Simulation summary

Calculations on a freestanding sheet of SSeTi (lattice parameters set to HfSSe values) with PET-OMat-S (machine-learned potential) (remark: without LO-TO splitting) yield a top optical phonon of 300 cm⁻¹.

Calculations on N3ScY2 (P-3m1) with MACE-MPA-0 (machine-learned potential) (remark: without LO-TO splitting) yield a top optical phonon of 582 cm⁻¹.

Calculations on beta-Sn3N4 (P63/m) with DFT (PBE) (remark: doubtful; without LO-TO splitting) yield a top optical phonon of 729 cm⁻¹.

With DFT (PBE), we obtain for BiO6Pb2Y (Fm-3m) (remark: without LO-TO splitting) a top optical phonon of 719 cm⁻¹.

Calculations on chalcopyrite CuInSe2 (I-42d) with PBE+D4 (remark: without LO-TO splitting) yield a top optical phonon of 220 cm⁻¹. As measured, CuInSe2 (I-42d) has a highest zone-centre phonon of 212 cm⁻¹ (unpolarised far-infrared reflectivity).

Calculations on a freestanding sheet of gallium(II) selenide (both in-plane lattice constants changed by +1%) with DFT (PBEsol) (remark: without LO-TO splitting) yield a top optical phonon of 308 cm⁻¹.

With SevenNet-l3i5 (machine-learned potential), we obtain for La2O6RuTi (P4/mmm) (remark: without LO-TO splitting) a top optical phonon of 713 cm⁻¹.

Calculations on YLiOSe (P3m1) (on the lattice of YLiOTe) with MACE-MPA-0 (machine-learned potential) (remark: without LO-TO splitting) yield a top optical phonon of 428 cm⁻¹.